First-principles data

Crystal  Symmetry  Case  Theory  V/N [A^3/atom]  experiment
SiGe  P-3m1  -2.4% biaxial strain in the (0001) plane  DFT-PBEsol  21  -
B8 N7 P1  Cm  under uniaxial strain of -1.6% in the [100] direction  DFT-PBE  7  -
K (potassium)  Im-3m  -  PET-OMAD-S (machine-learned potential)  71  volume = 71.77 Å³/atom (66 K, diffraction)
Al1 In4 N1 P4  R3m  -  GFN1-xTB (tight binding)  24  -
Ga1 In5 N6  P3m1  under uniaxial strain of -1.2% in the [0001] direction  GFN1-xTB (tight binding)  16  -
Ti8C5  R-3m  -  SCAN  12  -
As3 In5 N2  C2  -  DFT (LDA)  22  -
NbP (niobium phosphide)  I4_1md  -  DFT-r2SCAN  16  -